As measured, unstrained MgGeN2 (Pna21) has a density of 4.41 g/cm³ (X-ray density, X-ray powder diffraction). rhombohedral MgGeN₂ in R-3m (uniaxial [11-20] strain of -0.5%) was studied in DFT-PBEsol, where its a equals 2.964 Å, its cell parameter along the c axis equals 14.92 Å, its mass density equals 5.504 g/cc, its avg. NN distance rNN equals 2.073 Å, its distance from germanium to the closest atom in its first coordination shell equals 2.034 Å and its longest Ge–X distance (X = first-shell neighbor) equals 2.046 Å.
orthorhombic Pb₃SnS₄ in Amm2 (biaxially strained by +0.8% in the (001) plane) was studied in r²SCAN+rVV10, where its a equals 8.472 Å, its lattice constant b equals 4.146 Å, its cell parameter along the c axis equals 11.66 Å, its mass density equals 7.043 g/cc, its avg. NN distance rNN equals 2.652 Å and its distance from lead to the closest atom in its first coordination shell equals 2.666 Å.
MgCd2BeS4 in Pm was studied in DFT (r2SCAN), where its a equals 6.476 Å, its lattice constant b equals 3.910 Å, its cell parameter along the c axis equals 6.859 Å, its mass density equals 3.695 g/cc, its avg. NN distance rNN equals 2.309 Å and its conventional-cell β equals 90.03 degrees.
Within DFT-PBEsol, trigonal InGaP₂ in P3m1 is found to have an a of 3.986 Å, a cell parameter along the c axis of 6.594 Å, a mass density of 4.511 g/cc, an avg. NN distance rNN of 2.405 Å, a distance from indium to the closest atom in its first coordination shell of 2.493 Å and a longest In–X distance (X = first-shell neighbor) of 2.545 Å.
rhombohedral Pb₄CdSTe₄ in R-3m (biaxially strained by -1.6% in the (0001) plane) was studied in hybrid DFT (HSE06), where its a equals 4.397 Å, its cell parameter along the c axis equals 55.53 Å, its mass density equals 7.951 g/cc, its avg. NN distance rNN equals 3.100 Å, its distance from tellurium to the closest atom in its first coordination shell equals 3.042 Å and its longest Te–X distance (X = first-shell neighbor) equals 3.236 Å.
monoclinic Al₄N₃P in Pm (biaxially strained by -1.5% in the (001) plane) was studied in hybrid DFT (HSE06), where its a equals 5.207 Å, its lattice constant b equals 3.225 Å, its cell parameter along the c axis equals 5.810 Å, its mass density equals 3.080 g/cc, its avg. NN distance rNN equals 1.929 Å and its distance from aluminum to the closest atom in its first coordination shell equals 1.844 Å.
Within DFT (r2SCAN), tetragonal La₅Ag in P4/mmm (biaxially strained by +2% in the (110) plane) is found to have an a of 3.815 Å, a cell parameter along the c axis of 14.08 Å, a mass density of 6.506 g/cc, an avg. NN distance rNN of 3.467 Å, a distance from silver to the closest atom in its first coordination shell of 3.257 Å and a longest Ag–X distance (X = first-shell neighbor) of 3.347 Å.
tetragonal Ta₃Cr in P4/mmm was studied in DFT (r2SCAN), where its a equals 3.154 Å, its cell parameter along the c axis equals 6.598 Å, its mass density equals 15.05 g/cc, its avg. NN distance rNN equals 2.733 Å, its distance from chromium to the closest atom in its first coordination shell equals 2.689 Å and its longest Cr–X distance (X = first-shell neighbor) equals 2.689 Å.
Within r²SCAN+D3(BJ), monoclinic CoAsO₄ in C2/m (P = 4 GPa) is found to have an a of 9.750 Å, a lattice constant b of 2.811 Å, a cell parameter along the c axis of 4.818 Å, a mass density of 5.693 g/cc, an avg. NN distance rNN of 1.843 Å and a distance from cobalt to the closest atom in its first coordination shell of 1.886 Å.
tetragonal Cs₂MoF₅ in P4/mmm (biaxially strained by -0.75% in the (001) plane) was studied in hybrid DFT (HSE06) (remark: not the ground state), where its a equals 6.705 Å, its cell parameter along the c axis equals 4.173 Å, its mass density equals 4.042 g/cc, its avg. NN distance rNN equals 2.325 Å, its distance from fluorine to the closest atom in its first coordination shell equals 2.033 Å and its longest F–X distance (X = first-shell neighbor) equals 2.087 Å.
Within DFT (r2SCAN), tetragonal Hf₃Mn₂Pd in P4/mmm is found to have an a of 3.196 Å, a cell parameter along the c axis of 9.601 Å, a mass density of 12.73 g/cc and an avg. NN distance rNN of 2.720 Å.
orthorhombic WCoPt in Imm2 (uniaxial [010] strain of -2%) was studied in DFT (r2SCAN), where its a equals 2.720 Å, its lattice constant b equals 3.629 Å, its cell parameter along the c axis equals 8.260 Å, its mass density equals 17.84 g/cc, its avg. NN distance rNN equals 2.595 Å and its distance from platinum to the closest atom in its first coordination shell equals 2.645 Å.
trigonal BaSbAsO₆ in P312 (P = 4 GPa) was studied in hybrid DFT (HSE06), where its a equals 5.070 Å, its cell parameter along the c axis equals 5.692 Å, its mass density equals 5.635 g/cc, its avg. NN distance rNN equals 1.939 Å, its distance from oxygen to the closest atom in its first coordination shell equals 1.833 Å and its longest O–X distance (X = first-shell neighbor) equals 1.972 Å.
Measurements on NbPt2 (Immm) find a = 2.801, b = 3.951, c = 8.459 Å (diffraction, on the paper's own axes). Within DFT (r2SCAN), orthorhombic NbPt₂ in Immm (uniaxial [010] strain of +1%) is found to have an a of 2.797 Å, a lattice constant b of 4.010 Å, a cell parameter along the c axis of 8.483 Å, a mass density of 16.86 g/cc, an avg. NN distance rNN of 2.796 Å and a distance from niobium to the closest atom in its first coordination shell of 2.797 Å.
Experimentally, MnSb2O6 (P-31m) has a = 5.207, c = 4.663 Å (298 K, diffraction). rosiaite-type MnSb₂O₆ was studied in DFT (r2SCAN), where its a equals 5.216 Å, its cell parameter along the c axis equals 4.639 Å, its mass density equals 5.992 g/cc, its avg. NN distance rNN equals 2.022 Å and its average nearest-neighbor distance around Sb (CN = 6) equals 1.994 Å.
rhombohedral MgCdSTe in R3m (biaxially strained by +1% in the (0001) plane) was studied in DFT (r2SCAN), where its a equals 4.358 Å, its cell parameter along the c axis equals 21.26 Å, its mass density equals 4.222 g/cc, its avg. NN distance rNN equals 2.616 Å, its distance from sulfur to the closest atom in its first coordination shell equals 2.556 Å and its longest S–X distance (X = first-shell neighbor) equals 2.578 Å.
Within DFT (r2SCAN), Hg7Se6Te in R3m (at 1 GPa) is found to have an a of 4.383 Å, a cell parameter along the c axis of 75.17 Å, a mass density of 7.987 g/cc, an avg. NN distance rNN of 2.668 Å, a distance from mercury to the closest atom in its first coordination shell of 2.633 Å and a longest Hg–X distance (X = first-shell neighbor) of 2.819 Å.
Cd4Zn2Se2Te3S in P1 (+2% biaxial strain in the (100) plane) was studied in hybrid DFT (HSE06), where its a equals 6.990 Å, its lattice constant b equals 7.678 Å, its cell parameter along the c axis equals 7.681 Å, its mass density equals 5.335 g/cc, its avg. NN distance rNN equals 2.566 Å and its distance from zinc to the closest atom in its first coordination shell equals 2.394 Å.
Within DFT (r2SCAN), monoclinic Mo₃Al₂Si₄ in C2 is found to have an a of 4.683 Å, a lattice constant b of 8.152 Å, a cell parameter along the c axis of 6.543 Å, a mass density of 6.039 g/cc, an avg. NN distance rNN of 2.537 Å and a conventional-cell β of 90.11 degrees.
In experiments on Au3Cu (Pm-3m), a = 3.985 Å (cP4). Within DFT (r2SCAN), L12-ordered Au₃Cu is found to have an a of 4.011 Å, a mass density of 16.84 g/cc, an avg. NN distance rNN of 2.836 Å, a distance from copper to the closest atom in its first coordination shell of 2.836 Å and a longest Cu–X distance (X = first-shell neighbor) of 2.836 Å.
Within DFT (r2SCAN), CoPdCu2N in P4/mmm is found to have an a of 3.912 Å and a longest N–X distance (X = first-shell neighbor) of 1.956 Å.
tetragonal Ba₆InGaO₁₀ in I-42m (biaxially strained by -1.5% in the (001) plane) was studied in DFT (r2SCAN), where its a equals 7.135 Å, its cell parameter along the c axis equals 12.33 Å, its mass density equals 6.182 g/cc, its avg. NN distance rNN equals 2.263 Å, its distance from indium to the closest atom in its first coordination shell equals 2.026 Å and its longest In–X distance (X = first-shell neighbor) equals 2.026 Å.
monoclinic AuPS₂ in Pm (biaxially strained by +1% in the (100) plane) was studied in HSE06+D3, where its a equals 5.451 Å, its lattice constant b equals 3.247 Å, its cell parameter along the c axis equals 5.596 Å, its mass density equals 5.214 g/cc, its avg. NN distance rNN equals 2.107 Å and its distance from phosphorus to the closest atom in its first coordination shell equals 1.995 Å.
Experimentally, NiTe (imgreite, P63/mmc) has a density of 8.47 g/cm³ (calculated from X-ray cell). Within r²SCAN+rVV10, NiTe in R-3m is found to have an a of 3.817 Å, a cell parameter along the c axis of 19.96 Å, a mass density of 7.370 g/cc and an avg. NN distance rNN of 2.473 Å.